Within MS2, SnReTe4 (P2/m) is found to have a density of states N(E) averaged over approximately EF ± 0.2 eV of 0.511 states/eV per atom.
Within SevenNet-l3i5 (machine-learned potential), hexagonal NbB2 (uniaxial [0001] strain of +2%) is found to have a V/N of 9 Å^3/atom.
Cs2HgTe2 (Pbam) (lattice parameters set to Cs2HgSe2 values) was studied in GGA-PBE (remark: doubtful), where its me* equals 0.44 mₑ.
Within PBE+D3(BJ), As2SeTe2 (C2/m) is found to have a mass density of 6.283 g/cc, a mean nearest-neighbor separation of 2.622 Å, a cell parameter a of 14.40 Å, a lattice parameter b of 3.936 Å, a lattice parameter c of 9.070 Å and a β (conventional cell) of 95.55 deg.
Within LDA, SnO (P6_3mc) is found to have a V/N of 19 Å^3/atom. As measured, SnO (P4/nmm) has a volume of 18.13 Å³/atom (296 K, diffraction).
Within GGA-PBEsol, rhombohedral perovskite BiAlO3 is found to have a me* of 0.41 mₑ.
Nb3Co3Ge2Si (P-62m) (under biaxial strain of -3% in the (10-10) plane, other dimensions fixed) was studied in GGA-PBEsol, where its density of states N(E) averaged over approximately EF ± 0.2 eV equals 0.797 states/eV per atom, its spin polarization near the Fermi level equals -10.34 %, its maximum atom-resolved spin moment equals 0.282 μB, its strain energy per atom equals 42.71 meV/atom and its half-trace of the in-plane stress tensor (compression negative) equals -17.55 GPa.
SrTiO3 (P6_3/mmc) (+2% axial strain along [1-100] at fixed cross-section) was studied in MACE-MPA-0+D3(BJ) (machine-learned potential), where its strain energy per atom equals 2.862 meV/atom and its uniaxial tensile stress (negative in compression) equals 4.458 GPa.
Within GGA-PBEsol, In3GaAsSb3 (Cm) is found to have a smallest first-neighbour distance of indium of 2.650 Å and a longest In–X distance (X = first-shell neighbor) of 2.827 Å.
Within LDA, GeSe (F-43m) is found to have a density of states N(E) averaged over approximately EF ± 0.2 eV of 0.213 states/eV per atom and an average vF of 3.731 10⁵ m/s.
Within PBE0, InGa2B2As5 (I-4m2) is found to have a calculated band-gap energy of 1.6 eV.
Within SevenNet-0 (machine-learned potential), Cu2GaAlO4 (P-3m1) (uniaxial [11-20] strain of -0.5%) is found to have a V/N of 11 Å^3/atom.